Crystal & Symmetry & System & Method & Remark & Result & lab value \\
\hline
BaGe2O5 & Cmce, #64 & gap: HSE06, wavelength: 589, thickness: 500 & r2SCAN with independent particles and HSE06's gap, at 589 nm & - & index of refraction at λ = 589 nm (if hν is below the direct bandgap) 1.92; optical birefringence at λ = 589 nm (provided ħω is below the direct bandgap) 0.031 & - \\
ZrMo2O8 & C2/c & - & r2SCAN+rVV10 & - & atomic volume 12.9 Å³/atom & volume = 13.00 Å³/atom (diffraction) \\
Na2MgSiO4 & Pc, #7 & - & r2SCAN+U, scaled to measurement & - & photoluminescence (PL) emission energy of divalent manganese from r2SCAN with a Hubbard U correction 2.50 eV & - \\
RhI3 & C2/m, #12 & - & r2SCAN+rVV10 & - & calculated band gap 1.15 eV & optical gap = 1.2 eV (powder) \\
Cu6Zn3Si & P21/m, #11 & (101) face & the study of adsorption in BEEF-vdW (on RPBE's structures) & - & standard deviation of the sulfur adsorption energy over the BEEF-vdW ensemble 0.18 eV & - \\
Ba2Hf3O8 & C2/m & interstitial Mg & r²SCAN & - & partial atomic volume of a single added Mg atom 13.4 Å3; difference in total cell magnetic moment (with minus without one interstitial Mg atom) 0.00 μ_B & - \\
HgAu2GeTe3S & Cm & (001) surface & r2SCAN+rVV10 & - & E_surf 0.20 J/m2 & - \\
Yb2Te5O13 & P-1, #2 & - & r²SCAN & - & heat of formation -1.74 eV/atom & - \\
ScGa7Al8As8P8 & P1, #1 & - & r2SCANh & - & magnetic moment per atom 0.00 μ_B/atom & - \\
YCoB4 & Pbam, #55 & - & r²SCAN & - & theoretical density 5.56 g/cc; decomposition energy (negative if stable) -14 meV/atom; atomization energy per atom 6.20 eV/atom; N(E_F) 0.06 per eV per atom & - \\
antiperovskite Fe3CuN & - & - & r²SCAN & - & largest atomic magnetic moment 2.52 μ_B; magnetic polarization J 1.71 T; magnitude of the spin polarization at the Fermi level 75 %; min(E_non-FM) − E_FM 18 meV per magnetic atom & Fe3CuN (Pm-3m): saturation magnetisation = 1.6992 T (300 K, 10 nm thick polycrystalline film) \\
MnCo10B3 & Fm-3m, #225 & Zn interstitial defect & r²SCAN & - & binding energy of an extra zinc atom to the host lattice 1.25 eV; single-Zn insertion potential 0.62 V; partial atomic volume of a single added Zn atom 2.8 Å3; difference in total cell magnetic moment (with minus without one interstitial Zn atom) -2.85 μ_B & - \\
ordered Cd0.25Zn0.75O & P3m1, #156 & - & HSE & - & calculated smallest valence-to-conduction band separation at the same k-point 1.71 eV; calculated electronic band gap E_g with SOC included 1.70 eV & Cd0.25Zn0.75O (alloy, P63mc): band gap = 2.46 eV (film, near-band-edge luminescence) \\
Cd3In2Se6 & R3, #146 & - & an optimally tuned hybrid (PBE-based, with a spin-orbit correction) & - & min. direct gap minus E_g (optimally tuned hybrid DFT) 0.00 eV & - \\
PrAgAl2 & R-3m, #166 & - & r²SCAN & - & theoretical density 6.07 g/cc; decomposition energy (negative if stable) 16 meV/atom; N(E_F) 0.55 per eV per atom & - \\
pyrochlore Er2Hf2O7 & - & - & HSE & 4f levels left out & calculated band gap 4.48 eV & - \\
Hf2NbSi2 & P4/mbm, #127 & - & r²SCAN & - & atomic volume 17.2 Å³/atom & - \\
Nb8Re & I4/mmm, #139 & (110) face & r²SCAN & - & E_surf 2.31 J/m2 & - \\
HgGeTe & P3m1 & - & r2SCAN+rVV10 & - & atomic volume 27.0 Å³/atom & - \\
Mg16GaAl12 & I-43m, #217 & - & r²SCAN & - & magnetic moment per atom 0.00 μ_B/atom & - \\
Ba2AuScO4 & P4/mmm, #123 & - & HSE & - & calculated band gap 3.04 eV & - \\
K2NiF4-type Ca2GeO4 & - & substitutional N impurity at the O site & r2SCAN, against HSE06's band edges & - & depth of the donor charge transition level from the CBM 3.55 eV; acceptor ionization energy ΔE_A from the valence band edge 2.02 eV; distance of the deepest charge transition level from the closer band edge 2.02 eV & - \\
HfNiBi & Pmma, #51 & (001) face & the study of adsorption in BEEF-vdW (on RPBE's structures) & - & standard deviation of the hydrogen adsorption energy over the BEEF-vdW ensemble 0.10 eV; standard deviation of the chlorine adsorption energy over the BEEF-vdW ensemble 0.29 eV; Bayesian error estimate (BEEF-vdW) for the difference in hydrogen and chlorine adsorption energies 0.23 eV & - \\
inverse spinel Zn2SnO4 & Imma, #74 & - & r²SCAN & - & theoretical density 6.40 g/cc; decomposition energy (negative if stable) 17 meV/atom; atomization energy per atom 4.19 eV/atom & Zn2SnO4 (spinel, Fd-3m): density = 6.393 g/cm³ (X-ray density) \\
Al2S3 & R-3c, #167 & - & r²SCAN & - & heat of formation -1.21 eV/atom & Al2S3 (P61): formation enthalpy = -172.9 kcal/mol (298 K, combustion microbomb calorimetry) \\
Ba2YFe3O8 & P4/mmm, #123 & - & r²SCAN & - & magnetic moment per atom 0.00 μ_B/atom & - \\
ordered Ta0.2Nb0.8C & Immm, #71 & neutral vacant C site, under carbon-rich conditions & r²SCAN & - & E_form 0.10 eV & - \\
Eu5Pt2 & C2/c & - & r²SCAN & - & largest atomic magnetic moment 6.87 μ_B; magnetic polarization J 1.96 T; magnitude of the spin polarization at the Fermi level 52 %; min(E_non-FM) − E_FM 16 meV per magnetic atom & - \\
BaPd5 & P6/mmm, #191 & (11-21) face & r²SCAN & - & vacuum work function 3.92 eV & - \\
HfPtZn & Pnma, #62 & - & r²SCAN & - & magnetic moment per atom 0.00 μ_B/atom & - \\
MoMnAs2 & P21/m, #11 & (101) face & r²SCAN & on (101), O next to Mn, H to As & energy barrier for H2O dissociation from the molecularly adsorbed state (r²SCAN) 0.65 eV; r²SCAN transition state energy for dissociative chemisorption of H2O -0.01 eV & - \\
B27 TiSi & - & (110) face & r²SCAN & - & vacuum work function 4.06 eV & - \\